{"compound": "AlSr₂O₃H", "space_group": "I4mm", "system": "(110)-plane biaxial strain: -3%", "method": "DFT-PBEsol", "remark": "without LO-TO splitting", "highest Γ-point phonon frequency [1/cm]": 1026}
{"compound": "Sc₂Sr₃O₅Te", "space_group": "P4/mmm", "method": "SevenNet-l3i5 (machine-learned potential)", "remark": "without LO-TO splitting", "highest Γ-point phonon frequency [1/cm]": 682}
{"compound": "A-type yttrium(III) oxide", "space_group": "P-3m1", "measured": "Y2O3 (Ia-3): highest zone-centre phonon = 592 cm⁻¹ (powder, Raman)", "method": "DFT (r2SCAN)", "remark": "without LO-TO splitting", "highest Γ-point phonon frequency [1/cm]": 503}
{"compound": "In2Al2N3Sb", "space_group": "Pmm2", "method": "hybrid DFT (HSE06)", "remark": "without LO-TO splitting", "highest Γ-point phonon frequency [1/cm]": 729}